Ti<sub>3</sub>Rh<sub>5</sub> (P4/mmm); SevenNet-l3i5 (machine-learned potential) (remark: doubtful: it relaxed to a cell whose proportions differ from the given one's by over 8%; without LO-TO splitting); ω<sub>max</sub>(Γ) 292 cm⁻¹
KAsF<sub>6</sub> (R-3), +3% strain applied along the [0001] axis; DFT (r2SCAN) (remark: without LO-TO splitting); ω<sub>max</sub>(Γ) 677 cm⁻¹ [expt.: unstrained KAsF6 (R-3): highest zone-centre phonon 703 cm⁻¹ (powder, infrared absorption)]
ZnMg<sub>2</sub> (I4/mcm); DFT (r2SCAN) (remark: without LO-TO splitting); ω<sub>max</sub>(Γ) 255 cm⁻¹
Cu<sub>2</sub>In<sub>3</sub> (P-3m1); BEEF-vdW (remark: without LO-TO splitting); ω<sub>max</sub>(Γ) 142 cm⁻¹
NiIn<sub>2</sub> (Fm-3m), (001) in-plane biaxial strain of +2%, no out-of-plane cell relaxation; DFT (r2SCAN) (remark: without LO-TO splitting); ω<sub>max</sub>(Γ) 161 cm⁻¹
ScGeSbSe<sub>4</sub> (R3m); DFT-LDA (remark: without LO-TO splitting); ω<sub>max</sub>(Γ) 278 cm⁻¹
CaHgCl<sub>2</sub> (R-3m), shear strain of +3.38% between the [0001] and [11-20] directions; DFT (r2SCAN) (remark: without LO-TO splitting); ω<sub>max</sub>(Γ) 267 cm⁻¹
MgNi3Ag2 (P-3m1), on the lattice of MgPd3Ag2; hybrid DFT (HSE06) (remark: without LO-TO splitting); ω<sub>max</sub>(Γ) 203 cm⁻¹
Be<sub>2</sub>Cd<sub>2</sub>Se<sub>3</sub>S (Cm), at the lattice parameters of Be<sub>2</sub>Zn<sub>2</sub>Se<sub>3</sub>S; DFT (PBEsol) (remark: without LO-TO splitting); ω<sub>max</sub>(Γ) 591 cm⁻¹
Mo<sub>2</sub>PtNi (Pmmm); MACE-MPA-0 (machine-learned potential) (remark: without LO-TO splitting); ω<sub>max</sub>(Γ) 200 cm⁻¹
L10 TiAl, -1% strain applied along the [001] axis; DFT (PBEsol) (remark: without LO-TO splitting); ω<sub>max</sub>(Γ) 318 cm⁻¹
LiRhPdZn (F-43m); DFT (PBEsol) (remark: without LO-TO splitting); ω<sub>max</sub>(Γ) 422 cm⁻¹
Cs<sub>4</sub>BaSr<sub>3</sub>Bi<sub>4</sub> (I-42m), (001) in-plane biaxial strain of +1.6%, no out-of-plane cell relaxation; PET-OMat-S (machine-learned potential) (remark: without LO-TO splitting); ω<sub>max</sub>(Γ) 121 cm⁻¹
LuTaN<sub>2</sub> (P6<sub>3</sub>/mmc); DFT (PBEsol) (remark: without LO-TO splitting); ω<sub>max</sub>(Γ) 668 cm⁻¹
CaSnO<sub>3</sub> (Imma); DFT (PBEsol) (remark: without LO-TO splitting); ω<sub>max</sub>(Γ) 720 cm⁻¹
Ba<sub>2</sub>GeTe<sub>2</sub>F<sub>2</sub> (P-4m2); PBEsol+SOC (remark: without LO-TO splitting); ω<sub>max</sub>(Γ) 246 cm⁻¹